DFT results

## RbMnOCl₂ in No. 140
r2SCAN+U results
net magnetization: 0.00 μB per atom

## strontium manganese osmium oxide (Sr₂MnOsO₆) in No. 12
DFT-r2SCAN results
theoretical band gap: 0.00 eV

## praseodymium iridium aluminum silicide (PrIrAl₄Si₂) in No. 123
DFT-PBE results
remark: 4f levels left out
theoretical band gap: 0.00 eV

## LiMn₂GeO₆ in No. 2
r2SCAN+U results
cell volume per atom: 10.3 Å³ per atom

## CsIO2F2 in Pca21
HSEsol results
theoretical direct band gap: 5.71 eV
theoretical band-gap energy (incl. SOC): 5.57 eV
calculated density: 4.49 g cm⁻³
ΔE vs. competing phases: -24 meV per atom
experiment: band gap 4.5 eV (powder)

## manganese chromium fluoride (MnCrF₆) in No. 2
DFT-r2SCAN results
cell volume per atom: 11.8 Å³ per atom

## SrBeCm₂O₅ in No. 140
DFT-r2SCAN results
E_f: -3.27 eV atom⁻¹

## Hf-Os compound HfOs in No. 221
DFT-PBE results
net magnetization: 0.00 μB per atom

## scheelite-type BaWO₄
DD-r2SCANH with spin-orbit coupling results
theoretical band gap: 7.86 eV

## sodium zinc phosphide (NaZnP) in No. 194
HSEsol results
net magnetization: 0.00 μB per atom

## magnesium beryllium nitride (MgBe₂N₂) in No. 164
DFT-PBE results
calculated density: 3.03 g cm⁻³
ΔE vs. competing phases: -81 meV per atom
atomization energy per atom: 4.93 eV atom⁻¹

## lanthanum actinium nickel oxide (LaAcNiO₄) in No. 107
r2SCAN linear response, Monte Carlo results
linear-response Néel temperature T_N: 242 K

## rubidium copper scandium selenide (RbCuSc₂Se₄) in No. 63
DFT-HSE06 results
theoretical band gap: 1.48 eV

## Cs2NiSe6 in C2/m
r2SCAN+rVV10 results
theoretical band gap: 0.48 eV

## schafarzikite-type MgSb₂O₄
r2SCAN+rVV10 results
calculated density: 5.22 g cm⁻³
atomization energy per atom: 4.64 eV atom⁻¹
experiment: density 5.09 g/cm³

## Hf-Mo-Ir compound Hf₃Mo₂Ir₃ in No. 193
DFT-PBE results
E_f: -0.58 eV atom⁻¹

## ellisite (Tl₃AsS₃)
DFT-r2SCAN results
calculated density: 6.72 g cm⁻³
ΔE vs. competing phases: 6 meV per atom
atomization energy per atom: 2.97 eV atom⁻¹
experiment: density 7.04 g/cm³ (ellisite, X-ray density, X-ray diffraction)

## Fe₃Ge₂Sb in No. 191
DFT-r2SCAN results
cell volume per atom: 15.6 Å³ per atom

## Ca2CoOsO6 in P21/c
r2SCAN+U results
site magnetic moment (max.): 2.58 Bohr magnetons
saturation magnetisation μ_0M_s: 0.10 T
magnitude of the spin polarization at the Fermi level: 100 %
energy by which FM order is favored over the best competing order: -52 meV per magnetic atom
experiment: saturation moment per atom 0.177 μB (powder, 5 K, SQUID hysteresis loop to 5 T)

## sodium calcium arsenide (Na₂CaAs) in No. 129
r2SCAN+rVV10 results
net magnetization: 0.00 μB per atom

## ThHfPt2 in Pmn21, no spin
DFT-r2SCAN results
cell volume per atom: 21.5 Å³ per atom

## Y-Ni-Ga compound YNiGa in No. 62
DFT-r2SCAN results
calculated density: 6.75 g cm⁻³
ΔE vs. competing phases: -32 meV per atom
atomization energy per atom: 4.53 eV atom⁻¹
Fermi-level density of states: 0.60 per eV per atom

## tantalum platinum silicide (Ta₄Pt₅Si₄) in No. 87
DFT-PBE results
E_f: -0.63 eV atom⁻¹

## barium platinum scandium sulfide (BaPtSc₂S₆) in No. 2
DFT-HSE06 results
theoretical band gap: 2.07 eV